First-principles data

Sn3Sr in R-3m, #166 by Eliashberg theory (on r2SCAN's linear response, with PBEsol's spin-orbit correction) → ξ_clean (r²SCAN, incl. spin-orbit coupling correction, if any) 160 nm, λ⟨ω²⟩ (r2SCAN, with any SOC correction) 60 meV², r2SCAN logarithmically averaged phonon energy ħω_log, with the spin-orbit coupling correction if any 7.5 meV
MoNb3 in Fm-3m, #225 by linear response in r2SCAN → electron-phonon interaction constant λ 0.84 [experimental value: MoNb3 (alloy, Im-3m): electron–phonon coupling constant 0.573 (by McMillan's formula, McMillan formula)]
K2Pb2O3 in I213 by DFT (r2SCAN) → net magnetization 0.0 μB per atom
Ga3In2Y3O12 garnet by r2SCANh → theoretical direct band gap 4.43 eV, ρ_calc 6.03 g cm⁻³, formation energy ΔE_cp relative to the most competing phases -10 meV atom⁻¹ [experimental value: Ga3In2Y3O12 (Ia-3d): band gap 4.96 eV (powder, Cr3+-doped phosphor host)]
ZrLuSb in I4/mmm, #139 by DFT (r2SCAN) (remark: the magnetic order is undecided) → net magnetization 0.0 μB per atom
Ag2SiSe3 in Cmc2_1, #36 by phonons at Γ and the response to a field (r2SCAN) → DC dielectric constant specified in the AMSET settings 10.5, effective polar optical phonon energy 19 meV
CuLaBaS3 in Pnma, #62 by phonons at Γ and the response to a field (r2SCAN) → DC dielectric constant specified in the AMSET settings 16.1, effective polar optical phonon energy 31 meV
CuZr2S4 in Fd-3m, (111) surface by r2SCAN+rVV10 → γ_surf 0.9 J m⁻²
Cd4CsAs3(001) surface in P4/mmm, #123 by DFT (r2SCAN) (remark: may be polar) → γ_surf 0.5 J m⁻²
ZnPd3 in P4/mmm, #123 by DFT (r2SCAN) → modulus of rigidity (G) 54 GPa, Young's modulus E 146 GPa
ZrFe6Ga6 in Immm by r2SCAN+DMFT at 600 K with a fixed double counting, paramagnetic, from the conductivity under 0.5 eV → DMFT plasma frequency from the optical conductivity below 0.5 eV 3.85 eV
La3As2Se in Immm, #71 by DFT (r2SCAN) → volume 29 Å^3/atom
LaSbTe in P4/nmm, #129 by DFT (LDA) → modulus of rigidity (G) 33 GPa, Young's modulus E 85 GPa
KCu2Se2 in I4/mmm by r2SCAN+rVV10 → volume 21 Å^3/atom [experimental value: KCu2Se2 (Fmmm): volume 21.91 Å³/atom (diffraction)]
Cu2SrO2 in I4_1/amd, #141 by DFT (r2SCAN) → ρ_calc 5.61 g cm⁻³, formation energy ΔE_cp relative to the most competing phases 29 meV atom⁻¹, E_coh 4.58 eV/atom [experimental value: density 5.51 g/cm³ (single crystal, direct density measurement)]
Er3Tl4 in R-3 by isotropic Eliashberg theory in r2SCAN → superconducting critical temperature T_c from the isotropic Eliashberg equations 3.0 K
HgP2 in P6_3/mmc, #194 by r2SCAN+rVV10 → volume 22 Å^3/atom
AlS in R3m, #160 by TASK → theoretical TASK band gap indirectness (E_dir − E_g) 1.09 eV
NbTi8 in P6/mmm, #191, element: Nb by DFT (PBEsol) → main component V_zz of the niobium EFG tensor 0.13 10²¹ V/m², Nb quadrupolar asymmetry parameter η_Q 0.00, quadrupole coupling of ⁹³Nb 0.99 MHz, position of the highest-frequency line in the Nb-93 NQR spectrum 0.17 MHz
Fe2BeO4(121) surface in Pnma, #62 by r2SCAN+U → VBM depth below vacuum 6.5 eV
Al3CuGd(100) surface in I4mm, #107 by DFT (r2SCAN) → workfunction 4.2 eV
SnZrTe4 in Cmc2_1, #36 by HSE06, with r2SCAN's spin-orbit correction → theoretical photodiode band gap 0.52 eV
Cu3Ca2O5 in Cmmm, #65 by r2SCAN+U → volume 12 Å^3/atom
CuPt-ordered In0.5Ga0.5P by HSE06+D3, of the electrons alone, at long wavelengths → birefringence Δn 0.014, refractive index n 2.988
Ba3In2P4 in C2/c by perturbation theory (r2SCAN) → ε_∞ (AMSET input) 8.5
SnBaS2 in P2_1/c, #14 by r2SCAN+rVV10 → ρ_calc 4.62 g cm⁻³, formation energy ΔE_cp relative to the most competing phases -15 meV atom⁻¹, E_coh 4.49 eV/atom [experimental value: density 4.6298 g/cm³ (monoclinic, from X-ray cell)]
La2Ni2Te in P-6m2 by r2SCAN+rVV10, from the Fermi surface → average unscreened plasma frequency 2.20 eV
CdZn4Te5 in P3m1, (11-21) surface by r2SCAN+rVV10 → γ_surf 0.4 J m⁻²
Li3FeF6 in R-3 by DFT (r2SCAN) → volume 10 Å^3/atom
Ni13Co3 in Amm2, #38 by DFT (r2SCAN) → bulk modulus K 220 GPa
AuTb3O6 in P-1, #2 by r2SCANh → formation energy per atom -3.0 eV/atom
In3ScS6 in R3, #146 by r2SCAN+rVV10 → r2SCAN Boltzmann-transport lattice thermal conductivity κ_l along the best-conducting direction at 300 K 3.36 W m-1 K-1